Experimentally, CoPt (P4/mmm) has an ordered moment of 1.7 μB (for Co, on a powder). tetragonal CoPt in P4/nmm, #129 ((2,2) superlattice) was studied in PBE, where its density of states within about 0.4 eV of the Fermi energy equals 1.100 states/eV per atom, its spin polarisation in the vicinity of the Fermi level equals -50.30 % and its largest atomic spin magnetic moment equals 1.905 μB.
Within PBE, CuAu-ordered AlGaN2 ((1,1) superlattice) is found to have a hole effective mass (harmonic mean over directions) of 0.484 m₀.
BaSrZr2O6 in P4/mmm (1 + 1 superlattice) was studied in LAK (remark: doubtful: it includes the strain energy of another functional's geometry), where its formation energy from the elements equals -3.6 eV atom⁻¹.
trigonal AlInGa2Sb4 in P3m1, #156 ((1,1) superlattice) was studied in WC (remark: doubtful: it includes the strain energy of another functional's geometry), where its formation energy from the elements equals -0.1 eV atom⁻¹.